{"formula": "RuRhCo2Al4", "sg": "Pmm2", "case": "+1.6% uniaxial strain along [010]", "xc": "PET-OMat-S (machine-learned potential)", "average volume per atom [Å³ per atom]": 12.7}
{"formula": "CdCoTe2", "sg": "R3m", "xc": "r²SCAN", "remark": "not the ground state", "electronic DOS in a window of about ±0.2 eV centered on the Fermi energy [states/eV per atom]": 0.510, "average vF [10⁵ m/s]": 2.699, "spin polarization near the Fermi level [%]": -37.21, "largest on-site spin moment [μ_B]": 2.127}
{"formula": "ordered Sn0.5Ge0.5Se0.25Te0.75", "sg": "No. 8", "case": "+1.5% uniaxial strain along [001]", "xc": "GGA-PBE", "average volume per atom [Å³ per atom]": 29.9}
{"formula": "Cl9 In5", "sg": "No. 167", "case": "at 3 GPa", "xc": "PET-OMat-S (machine-learned potential)", "average volume per atom [Å³ per atom]": 25.6, "observed": "Cl9 In5 (R-3c) at ambient pressure: volume 28.01 Å³/atom (diffraction)"}
{"formula": "RuRh", "sg": "P2/m", "xc": "GGA-PBE", "lattice parameter a [Å]": 6.399, "b-axis lattice constant [Å]": 2.722, "c [Å]": 6.413, "theoretical density [g/cm^3]": 12.17, "mean nearest-neighbour distance [Å]": 2.633, "angle between the a and c axes of the conventional cell [deg]": 94.84}
{"formula": "ordered Ga0.5Al0.5Sb", "sg": "No. 12", "xc": "GGA-PBE", "average volume per atom [Å³ per atom]": 23.7}
{"formula": "ordered ZnS0.5Te0.5", "sg": "No. 156", "case": "-1.5% biaxial strain in the (11-20) plane", "xc": "DFT-LDA", "frequency of the lowest Γ-point optical mode (negative values denote imaginary frequencies) [1/cm]": 43.81}
{"formula": "PbSb2O6-type CaSb2O6", "sg": "P-31m", "case": "+1.5% uniaxial strain along [1-100]", "xc": "SevenNet-0 (machine-learned potential)", "energy relative to the unstrained structure [meV/atom]": 1.528, "uniaxial stress (tension positive) [GPa]": 2.372}
{"formula": "MoVAs3", "sg": "C2/m", "xc": "GGA-PBE", "lattice parameter a [Å]": 13.35, "b-axis lattice constant [Å]": 3.212, "c [Å]": 9.701, "angle between the a and c axes of the conventional cell [deg]": 125.0}
{"formula": "Cd2 F6 Sr1", "sg": "No. 164", "xc": "GGA-PBEsol", "bulk modulus B [GPa]": 94}
{"formula": "Ga2 Mg1 O6 Si1", "sg": "No. 187", "case": "at 4.5 GPa", "xc": "GW (G0W0 from PBE)", "computed band gap [eV]": 2.23}
{"formula": "Ag1 Br4 Sc1", "sg": "No. 10", "case": "-2.4% uniaxial strain along [001]", "xc": "vdW-DF-C09", "directionally averaged hole effective mass (harmonic mean) [m0]": 0.957, "energy relative to the unstrained structure [meV/atom]": 1.596, "uniaxial stress (tension positive) [GPa]": -0.761}
{"formula": "Ba1 Pb1 S6 Sn2", "sg": "No. 123", "xc": "GGA-PBEsol", "average volume per atom [Å³ per atom]": 24.7}
{"formula": "Al12 As9 P2 Sb1", "sg": "No. 6", "case": "+1.2% biaxial strain in the (010) plane", "xc": "GGA-PBE", "remark": "doubtful", "effective mass of electrons [m0]": 0.33}
{"formula": "hcp copper", "xc": "revPBE", "electronic DOS in a window of about ±0.2 eV centered on the Fermi energy [states/eV per atom]": 0.337, "average vF [10⁵ m/s]": 9.892}
{"formula": "Co1 Fe1 Ni5 Pt1", "sg": "No. 123", "case": "-1.2% uniaxial strain along [110]", "xc": "EAM (force field)", "energy relative to the unstrained structure [meV/atom]": 0.916, "uniaxial stress (tension positive) [GPa]": -2.253}
{"formula": "anti-K2NiF4-type Ba4Sb2O", "xc": "GGA-PBEsol", "average volume per atom [Å³ per atom]": 35.0, "observed": "volume 33.55 Å³/atom (diffraction)"}
{"formula": "O4 Se1 V1", "sg": "No. 14", "case": "spins ferromagnetic", "xc": "GGA-PBEsol", "magnetic moment per atom [μB/atom]": 0.17}
{"formula": "magnesium silicon nitride", "sg": "No. 156", "xc": "GGA-PBEsol", "average volume per atom [Å³ per atom]": 10.9}
{"formula": "AlB2-type chromium diboride", "xc": "r²SCAN", "magnetic moment per atom [μB/atom]": 0.68}
{"formula": "Al1 P1 S1 Zn1", "sg": "No. 160", "xc": "GGA-PBEsol", "elastic constant C13 [GPa]": 45.82, "elastic constant C33 [GPa]": 155.2, "elastic constant C44 [GPa]": 35.41}
{"formula": "Rb6ClBr5", "sg": "C2/m", "case": "-0.5% biaxial strain in the (100) plane", "xc": "r²SCAN", "first-shell Rb bond distance (max.) [Å]": 4.159, "εzz (z normal to the (100) plane) [%]": 0.317}
{"formula": "zirconium disulphide", "case": "sheet, -1.5% biaxial strain in its plane", "xc": "GGA-PBEsol", "energy relative to the unstrained structure [meV/atom]": 6.457, "mean in-plane stress (σxx + σyy)/2 (negative in compression) [N/m]": -1.910}
{"formula": "Ag2 Cu3 In1 Sn2", "sg": "No. 6", "case": "-2% biaxial strain in the (100) plane", "xc": "r²SCAN", "first-shell Cu bond distance (max.) [Å]": 2.967, "εzz (z normal to the (100) plane) [%]": 2.727}
{"formula": "Ge3Hf3N8", "sg": "Imm2", "xc": "mBJ", "effective mass of electrons [m0]": 0.27}
{"formula": "Mn3 N1 Pt1", "sg": "No. 166", "case": "at 8 GPa", "xc": "r²SCAN", "magnetic moment per atom [μB/atom]": 0.00}
{"formula": "CsNaMnF6", "sg": "F-43m", "xc": "MACE-MPA-0 (machine-learned potential)", "average volume per atom [Å³ per atom]": 18.5}
{"formula": "Ca1 Cu4 Lu2 Zr1", "sg": "No. 166", "case": "+1.5% uniaxial strain along [0001]", "xc": "GGA-PBEsol", "electronic DOS in a window of about ±0.2 eV centered on the Fermi energy [states/eV per atom]": 0.756}
{"formula": "ordered W0.5Mo0.5S2", "case": "sheet, +3% uniaxial strain in its plane, at right angles to a shortest lattice vector", "xc": "GGA-PBEsol", "frequency of the lowest Γ-point optical mode (negative values denote imaginary frequencies) [1/cm]": 137.5}
{"formula": "MgCdSn2O6", "sg": "R3", "xc": "DFT-LDA", "directionally averaged hole effective mass (harmonic mean) [m0]": 2.054}
{"formula": "ordered MgS0.5Se0.5", "sg": "No. 156", "xc": "HSE06@PBE", "computed min. direct gap [eV]": 3.576}
{"formula": "Mo1 O6 Te1", "sg": "No. 99", "xc": "PW91", "average volume per atom [Å³ per atom]": 13.8}